| formula | symmetry | case | functional | volume [Å³ per atom] | experiment |
|---|---|---|---|---|---|
| Sm-Ga compound SmGa | Cmcm | - | r²SCAN | 25.4 | - |
| Sb3PTe6 | P21/m | - | HSE06+D3 | 30.5 | - |
| Fe-Pd compound Fe₃Pd₈ | C2/m | - | r²SCAN | 14.4 | - |
| Na₃In₂Sb₃ (sodium indium antimonide) | P2₁/m | no spin | r²SCAN+rVV10 | 29.9 | - |
| Dy₃Fe₂Si₃ (dysprosium iron silicide) | Cmcm | - | r²SCAN | 18.7 | - |
| CdAu₂F₈ (cadmium gold fluoride) | P4/mcc | - | r²SCAN | 15.5 | volume 15.55 Å³/atom (diffraction) |
| Fe2Co5Ga | Pbam | - | r²SCAN | 11.4 | - |
| Rb₂GeS₃ | C2/m | - | r²SCAN | 31.1 | volume 30.40 Å³/atom (296 K, diffraction) |
| BiSc₄Se₃ (bismuth scandium selenide) | Pmmm | - | GGA-PBEsol | 21.3 | - |
| Pd2Sn | Pnma | - | r²SCAN | 16.8 | - |
| niobium arsenide | Fm3̄m | no spin | r²SCAN | 18.2 | NbAs (I41md): volume 17.39 Å³/atom (diffraction) |
| Nd₃FeO₆ (neodymium iron oxide) | Cmc2₁ | - | r²SCAN+U | 15.0 | - |